At the PET-OMAD-S (machine-learned potential) level, ordered Si<sub>0.5</sub>Ge<sub>0.5</sub> (P-3m1) (+3% biaxial strain in the (0001) plane) shows a softest optical mode frequency at q = 0 (negative if unstable) of 47.33 cm-1.
According to SCAN, BiNaO<sub>6</sub>SnTi (R3) (-1% uniaxial strain along [11-20]) (remark: doubtful) has a hole effective mass (harmonic mean over directions) of 1.577 m0.
According to PBE, ReO3-type O<sub>3</sub>W (-1.5% biaxial strain in the (001) plane) (remark: without LO-TO splitting) has an ω<sub>max</sub>(Γ) of 605 cm-1.
According to PBE, KNO<sub>3</sub> (R3m) has a low-frequency dielectric constant of 4.9. As measured, KNO3 (Pnma) has a static permittivity of 5 (298 K, at 60 MHz).
At the GW (G0W0 from LDA) level, w-BN (P6<sub>3</sub>mc) (+2% biaxial strain in the (11-20) plane) shows a calculated energy band gap of 6.97 eV. As measured, unstrained BN (h-BN, P63/mmc) has a band gap of 6.1 eV.
At the PBE+D3(BJ) level, ClHgI (P-4m2) (remark: doubtful) shows a hole effective mass (harmonic mean over directions) of 0.545 m0.
According to Tersoff (force field), C<sub>2</sub>Si (P3m1) (-2.4% biaxial strain in the (0001) plane) (remark: without LO-TO splitting) has an ω<sub>max</sub>(Γ) of 1369 cm-1.
According to vdW-DF, SnCdO2 (P4mm) has a calculated energy band gap of 1.13 eV.
At the PET-MAD-S 1.6 (machine-learned potential) level, paraelectric LiO<sub>3</sub>Ta (at 12 GPa) shows a cell volume per atom of 9.9 Å3/atom. Experiment gives LiO3Ta (R3c) at ambient pressure a volume of 10.56 Å³/atom (diffraction).
At the PBE+D3(BJ) level, Mo4SSe7 (Cm) shows a cell volume per atom of 19.4 Å3/atom.
According to PBEsol, CuKN<sub>2</sub>Ti (P-4m2) (+0.5% biaxial strain in the (001) plane) has a unit-cell parameter a of 3.577 angstrom, a c lattice constant of 6.128 angstrom, a density of 3.780 g cm⁻³, a mean distance to the closest neighbouring atom of 2.170 angstrom, a d<sub>min</sub>(Cu–first shell) of 2.017 angstrom and a longest Cu bond length in the first coordination shell of 2.017 angstrom.
According to MACE-MPA-0 (machine-learned potential), TiRhCoAl (P4mm) (remark: without LO-TO splitting) has an ω<sub>max</sub>(Γ) of 352 cm-1.
According to PBE, rock-salt HfN (Fm-3m) has a D(E) averaged from about 0.2 eV below to about 0.2 eV above E<sub>F</sub> of 0.305 states/eV per atom and a mean carrier speed at the Fermi energy of 10.83 10⁵ m/s.
According to LDA, Ti3SnO8 (C2/m) (-1.2% biaxial strain in the (001) plane) has a unit-cell parameter a of 9.077 angstrom, a cell length b of 5.910 angstrom, a c lattice constant of 4.687 angstrom, a density of 5.156 g cm⁻³, a mean distance to the closest neighbouring atom of 1.936 angstrom and a d<sub>min</sub>(Sn–first shell) of 2.030 angstrom.
According to PBE+D3(BJ), NbS<sub>3</sub>TeW (P3m1) (-3% biaxial strain in the (0001) plane, other dimensions held) (remark: doubtful) has an elastic strain energy of 20.86 meV/atom.
At the PBEsol level, cubic K2SnCl6 (Fm-3m) shows a formation energy of -1.53 eV per atom. Experiment gives it a formation enthalpy of -1482 kJ/mol (powder, 298 K, experimental value quoted from the HSC Chemistry 8 database).
According to r2SCAN, AlO<sub>3</sub>Sc (R-3c) (at 10 GPa) has a hole effective mass (harmonic mean over directions) of 0.931 m0.
According to PET-MAD-S 1.6 (machine-learned potential), AlAs<sub>2</sub>BiGa<sub>2</sub> (I-4m2) (on the lattice of Ga2AlAs2Sb) has an elastic modulus C<sub>44</sub> of 50.04 GPa, a Poisson's ratio ν<sub>H</sub> in the Hill approximation of 0.268, a longitudinal sound speed in the polycrystalline material of 4.436 km/s, a transverse acoustic velocity v<sub>T</sub> in polycrystalline form of 2.497 km/s and a Debye temperature from elastic constants of 283.6 K.
According to r2SCAN, ordered Sn<sub>0.5</sub>Ge<sub>0.5</sub>N (Ima2) (-2.25% biaxial strain in the (001) plane) has a longest Ge bond length in the first coordination shell of 1.883 angstrom and an ε<sub>zz</sub> (z normal to the (001) plane) of 0.969 %.
According to vdW-DF2, Br<sub>2</sub>CdCl<sub>2</sub>Hg (P2<sub>1</sub>/m) (-0.8% uniaxial strain along [010]) (remark: doubtful) has a hole effective mass (harmonic mean over directions) of 1.167 m0.
At the PBE+D3(BJ) level, GeP<sub>2</sub>Pb (R3m) shows a cell volume per atom of 27.0 Å3/atom.
According to PET-OMat-S (machine-learned potential), GePdPt<sub>3</sub>Si<sub>3</sub> (Pm) has a cell volume per atom of 15.6 Å3/atom.
According to PBE, AlGa<sub>2</sub>InO<sub>6</sub> (Cm) (at 3 GPa) has a longest O bond length in the first coordination shell of 2.166 angstrom and a change in cell volume of -2.309 %.
According to PBE, MgZnAl4O8 (F-43m) (+3.6% biaxial strain in the (001) plane) has a density of 3.844 g cm⁻³, a mean distance to the closest neighbouring atom of 1.920 angstrom, a d<sub>min</sub>(O–first shell) of 1.906 angstrom, a longest O bond length in the first coordination shell of 2.001 angstrom and an ε<sub>zz</sub> (z normal to the (001) plane) of -3.928 %.
According to PBE0@PBE, B<sub>3</sub>Ga<sub>2</sub>N<sub>3</sub>P<sub>2</sub> (Cm) has a calculated minimum direct band gap of 3.486 eV.
According to GLLB-SC, BaClF (P4/nmm) (-1.5% biaxial strain in the (100) plane) has a calculated energy band gap of 9.26 eV.
At the PBE level, Co<sub>5</sub>Fe<sub>3</sub> (Pmm2) shows a D(E) averaged from about 0.2 eV below to about 0.2 eV above E<sub>F</sub> of 0.891 states/eV per atom, a near-E<sub>F</sub> spin polarization of -59.38 % and a largest on-site spin moment of 2.580 μB.
At the LDA level, Ag<sub>3</sub>Cu<sub>3</sub>N<sub>2</sub> (P-4m2) (+1.5% uniaxial strain along [110], other dimensions held) shows an electron effective mass of 0.61 m0.
At the LDA level, MgO<sub>4</sub>Sn<sub>3</sub> (P4mm) shows a hole effective mass (harmonic mean over directions) of 1.165 m0.
At the vdW-DF2 level, cubic BaO<sub>3</sub>Sn (Pm-3m) (remark: without LO-TO splitting) shows an ω<sub>max</sub>(Γ) of 526 cm-1. As measured, it has a highest zone-centre phonon of 723 cm⁻¹ (cubic perovskite, single crystal, LO3 mode, flux-grown, far-IR spectroscopy).
According to PBE+D3, Ga2Al5P2As5 (R3m) has a cell volume per atom of 22.5 Å3/atom.
At the MACE-MPA-0 (machine-learned potential) level, C<sub>3</sub>O<sub>8</sub>Pb (Cmmm) (remark: without LO-TO splitting) shows an ω<sub>max</sub>(Γ) of 1168 cm-1.